Task: estimate the PET-OMAD-S (machine-learned potential) result for MgLi2SnSe4 (I-4, No. 82).
Answer: volume 25.4 Å^3/atom

Q: What does GGA-PBEsol give for Hf3MoAl2 (P-3m1, No. 164)?
A: The volume is 18.1 Å^3/atom.

Q: What does GGA-PBEsol give for MgLi2SiSSe3 (Cm, No. 8)?
A: The volume is 22.2 Å^3/atom.

Task: estimate the PET-OMAD-S (machine-learned potential) result for Cd5STe4 (I-4m2, No. 119).
Answer: volume 32.1 Å^3/atom

Task: estimate the GGA-PBEsol result for ScPt2Pb (Fm-3m, No. 225).
Answer: volume 18.3 Å^3/atom

Q: What does PET-MAD-S 1.6 (machine-learned potential) give for B3PAsSb (P3m1, No. 156)?
A: The volume is 14.4 Å^3/atom.

Task: estimate the PET-OMAD-S (machine-learned potential) result for In7N3As3Sb (Imm2, No. 44) (-1.6% strain applied along the [001] axis).
Answer: volume 22.6 Å^3/atom

Q: What does N12 give for Hf2PbC MAX phase (biaxial ε_∥ = -0.75%, (0001) plane)?
A: The volume is 17.2 Å^3/atom.

Q: What does HSE give for Au2Ge2BiSb (Pm) (+0.5% uniaxial strain along [001]) (remark: doubtful: it relaxed to a cell whose proportions differ from the given one's by over 8%)?
A: The volume is 22.7 Å^3/atom.

Task: estimate the r²SCAN result for SrSn2S3 (C2/m).
Answer: volume 25.8 Å^3/atom

Q: What does r²SCAN give for Al4P2AsSb (P-4m2, No. 115)?
A: The volume is 23.1 Å^3/atom.

Measurements on BN (F-43m) find a volume of 5.91 Å³/atom (diffraction).
Task: estimate the PET-OMat-S+D3(BJ) (machine-learned potential) result for BN (F-43m, No. 216).
Answer: volume 5.9 Å^3/atom

Task: estimate the GGA-PBEsol result for BaBePH (P3m1, No. 156).
Answer: volume 16.7 Å^3/atom

Q: What does GGA-PBEsol give for GaSc2AlN4 (Cm, No. 8)?
A: The volume is 10.1 Å^3/atom.

Task: estimate the SevenNet-l3i5 (machine-learned potential) result for BaSr3Cu4Sb4 (C2/m, No. 12).
Answer: volume 27.3 Å^3/atom

Task: estimate the r²SCAN+D3(BJ) result for CdHgZn2Te4 (I-4, No. 82).
Answer: volume 31.2 Å^3/atom

Task: estimate the AM05 result for LiAgCl2 (P-4m2).
Answer: volume 23.4 Å^3/atom

Q: What does PET-MAD-S 1.6 (machine-learned potential) give for Ta4W2Ti3 (P-3m1, No. 164)?
A: The volume is 17.2 Å^3/atom.

Measurements on InAs (F-43m) find a volume of 27.79 Å³/atom (diffraction).
Task: estimate the r²SCAN result for 2H-InAs.
Answer: volume 28.5 Å^3/atom

Q: What does HISS give for SrMgZnGa2 (I-4m2, No. 119) (at 1 gigapascals)?
A: The volume is 21.8 Å^3/atom.

Q: What does r²SCAN give for SrAl (Cmcm, No. 63)?
A: The volume is 33.9 Å^3/atom.

Task: estimate the HSE result for AlB2-type BaGa2 (P6/mmm, No. 191).
Answer: volume 29.3 Å^3/atom

As measured, WSe2 (P63/mmc) has a volume of 20.26 Å³/atom (diffraction).
Q: What does rev-vdW-DF2 give for 2H-WSe2 (P63/mmc)?
A: The volume is 20.8 Å^3/atom.

Task: estimate the PET-OMat-S+D3(BJ) (machine-learned potential) result for Au2HPS4 (P1, No. 1) (biaxial ε_∥ = +1%, (001) plane).
Answer: volume 20.5 Å^3/atom

Task: estimate the PET-OMat-S (machine-learned potential) result for MoIr2Ga (P4/mmm).
Answer: volume 14.6 Å^3/atom

Task: estimate the PET-OMat-S (machine-learned potential) result for ZrRhBi (F-43m).
Answer: volume 22.3 Å^3/atom

Q: What does HSEsol give for W2SnP (P4mm, No. 99)?
A: The volume is 16.0 Å^3/atom.

Q: What does r²SCAN+rVV10 give for Sn2STe (R-3m) (at 2 GPa)?
A: The volume is 26.7 Å^3/atom.

Task: estimate the GGA-PBEsol result for SrLaZn2Ga2 (P-3m1, No. 164).
Answer: volume 23.3 Å^3/atom

Task: estimate the GGA-PBEsol result for ZrWSi (P-62m, No. 189).
Answer: volume 16.4 Å^3/atom

Task: estimate the r²SCAN result for SrCa3Ge4 (Cm, No. 8) (-2% strain applied along the [100] axis).
Answer: volume 25.4 Å^3/atom

Q: What does HISS give for CdZnSn2Sb4 (I-4)?
A: The volume is 32.6 Å^3/atom.